First-principles data

Q: What does PBE give for the (112̄0) surface of YLuO₃ in P3̄m1 (7.2 Å thick film)?
A: The average nearest-neighbor distance is 2.140 angstrom, the slab thickness between the outermost nuclei is 5.819 angstrom and the separation of the closest pair of atoms is 2.045 angstrom.

Q: What does HSE06 give for a sheet of WMoTe₄?
A: The E_vac − E_CBM is 3.6 eV.

Task: estimate the RPBE result for the (001) surface of MgPb in C2/m (16.1 Å thick film).
Answer: work function φ 3.8 eV

Task: estimate the PET-OMat-S (machine-learned potential) result for Ta3Nb3P4N2 in P1.
Answer: ΔHf -0.7 eV atom⁻¹

Q: What does r2SCAN give for Ta replacing Nb in 3R-Nb₂CS₂ (Ta doping level: 25%)?
A: The density of states within about 0.4 eV of the Fermi energy is 0.267 states/eV per atom.

Task: estimate the SevenNet-l3i5 (machine-learned potential) result for Zn₂CdS₃ in Cmc2₁.
Answer: volume 22 Å3/atom

Q: What does r2SCAN give for Zn₂SiGeAs₄ in I4̄?
A: The Hill shear modulus is 46.09 GPa, the VRH Young's modulus is 114.3 GPa, the highest zone-center phonon frequency of the computed cell is 383.5 cm^-1, the excess enthalpy over a mechanical mixture of I4̄2d ZnGeAs₂ and I4̄2d ZnSiAs₂ is 0.236 meV atom⁻¹, the Poisson's ratio from the Hill-averaged bulk and shear moduli is 0.240 and the vL (polycrystal) is 5.183 km/s.

Task: estimate the HSE06@PBE result for MgZnO₂ in P3m1.
Answer: calculated minimum direct energy gap 3.313 eV
Measurements on MgZnO2 (alloy, P63mc) find a band gap of 4.5 eV (film).

Q: What does AM05 give for Hf3ZrN4 in P4/mmm?
A: The density of states within about 0.4 eV of the Fermi energy is 0.307 states/eV per atom.

Task: estimate the PBEsol result for a neutral Si-on-Co antisite (next to 7 Si and 1 V) in VCoNiSi₃ in R3m (36-atom simulation cell).
Answer: density of states within about 0.4 eV of the Fermi energy 0.514 states/eV per atom

Q: What does rev-vdW-DF2 give for Cl replacing Se (site 2 of 4) in 4Hc-TaSe₂ (on 1 of 24 sublattice sites) (remark: doubtful)?
A: The density of states within about 0.4 eV of the Fermi energy is 0.629 states/eV per atom.

Task: estimate the PBEsol result for BaCd₂Sb₂ in P3̄m1 (remark: doubtful).
Answer: density of states within about 0.2 eV of the Fermi energy 0.038 states/eV per atom